Ca3Al2O6 in I4/mmm, No. 139; vdW-DF3-opt1; theoretical E_gap: 2.58 eV
CaMgLa2 in P4/mmm, (110) surface, 11.3 Å film; WC; theoretical E_gap: 0.00 eV
Ag3AuHg2O8 in P-1, No. 2; HSE12; theoretical E_gap: 2.24 eV
HgBi2 in P-3m1, (0001) surface, 10.7 Å film; HSE06; theoretical E_gap: 0.00 eV
Sc2ZrCoCu2Al3 in Amm2, No. 38, (010) facet, 11.3-Å-thick slab; HISS; theoretical E_gap: 0.00 eV
Cr2Co in I4/mmm, (001) surface, 11.1 Å film; HSE12; theoretical E_gap: 0.00 eV
12H-CdI2 in P-3m1, No. 164; HSEsol; theoretical E_gap: 3.18 eV [expt.: CdI2 (phase not stated): band gap 3.5 eV]
Ba2Zn2PAsO in Cm; r²SCAN; theoretical E_gap: 1.16 eV
Sc5SiTe4 in I4/m, No. 87; HSE06; theoretical E_gap: 0.00 eV
monoclinic GdNbO4; HSEsol; theoretical E_gap: 5.07 eV [expt.: band gap 4.93 eV (monoclinic fergusonite, powder, UV-vis diffuse reflectance)]
Ca2AlTaO6 in P21/c, (010) surface, 8.1 Å film; HSE06; theoretical E_gap: 4.73 eV
BaNi2Ge in R-3m, (11-20) surface, 8.2 Å film; HSE06; theoretical E_gap: 0.00 eV